Computed values

DFT-PBEsol predicts that Pb2Ge3O8 in C2/m has a theoretical minimum vertical band gap of 2.978 eV.

PBE+U gives As1 Fe2 Ga1 O6 in R3 an E_f of -1.7 eV/atom.

SevenNet-0 (machine-learned potential) predicts that Ag4 Au3 Mg2 in C2/m has a min. optical phonon freq. at Γ (imag. as negative) of 44.40 cm^-1.

LAK predicts that Mo1 N1 Ti1 in I4₁md has an electronic DOS in a window of about ±0.2 eV centered on the Fermi energy of 0.678 states/eV per atom.

MACE-MPA-0 (machine-learned potential) gives Cr2 Ga1 in I4/mcm an E_f of 0.2 eV/atom.

DFT (r2SCAN) predicts that fergusonite YNbO₄ has an average volume per atom of 12 Å³ per atom. As measured, it has a volume of 12.22 Å³/atom (diffraction).

hybrid DFT (HSE06) gives AlPd3 in Pm-3m an average volume per atom of 15 Å³ per atom.

hybrid DFT (HSE06) gives Pt2Al3 in P-3m1 (+2.4% uniaxial strain along [0001]) an electronic DOS in a window of about ±0.2 eV centered on the Fermi energy of 0.147 states/eV per atom, an energy relative to the unstrained structure of 7.170 meV atom⁻¹ and a σ (uniaxial, tension positive) of 5.846 GPa.